Simulation summary

crystal	symmetry	system	experiment	method	remark	result
tetragonal AlCuCa	P4/nmm	-	-	r2SCAN+SOC	-	computed bandgap energy 0.00 eV
rhombohedral InTa₂C	R3m	-	-	mBEEF	doubtful: it includes the strain energy of another functional's geometry	formation energy from the elements -0.40 eV/atom
rhombohedral Pt₃NiCa₂	R3̄m	-	-	HSE06	-	formation energy from the elements -0.83 eV/atom
tetragonal NbF₄	I4/mmm	-2% [100] uniaxial strain	-	vdW-DF2	-	average volume per atom 13.8 Å3/atom
rhombohedral Pb₃PtSeTe₃	R3m	-	-	PBEsol	-	average volume per atom 28.4 Å3/atom
HfZr5Rh4Cu2	I4mm	-	-	r2SCAN+SOC	-	electronic density of states near the Fermi level (within about 0.4 eV) 0.789 states/eV per atom
Sc3VN4	Cmmm	-	-	HSE06	-	average volume per atom 10.7 Å3/atom
HgCdSe2	R3m	-	-	vdW-DF2	-	average volume per atom 33.2 Å3/atom
tetragonal Ga₂Ir₂La	I4/mmm	-	-	r2SCAN	-	cell parameter a 4.305 Å; length of lattice vector c 10.16 Å; density ρ 11.69 g/cm3; mean nearest-neighbour (NN) spacing 2.644 Å
CsRbTe	P4/nmm	-1.5% biaxial strain in the (001) plane	-	r2SCAN	-	average volume per atom 55.0 Å3/atom
monoclinic Bi₃Pb₂K₄Sb	Cm	-	-	optB86b-vdW	-	computed bandgap energy 0.00 eV
Mo	Im-3m	-	volume 15.57 Å³/atom (diffraction)	LDA	-	average volume per atom 15.1 Å3/atom
AgGaSTe	Cc	-	-	DD-r2SCANH	-	computed bandgap energy 1.73 eV
tetragonal CuZrY	P4/nmm	-	-	PBEsol	-	lowest q = 0 optical phonon frequency ν_opt (minus sign if imaginary) 94.38 cm-1
orthorhombic Al₄AuPt₅Ca₂	Cmmm	uniaxially strained by +1.5% along [001], zero transverse strain	-	PBEsol	-	uniaxial stress (+ tensile, − compressive) 3.977 GPa
trigonal Sn₂Pt₂Rh	P3̄m1	-	-	LDA (VWN)	-	electronic density of states near the Fermi level (within about 0.2 eV) 0.579 states/eV per atom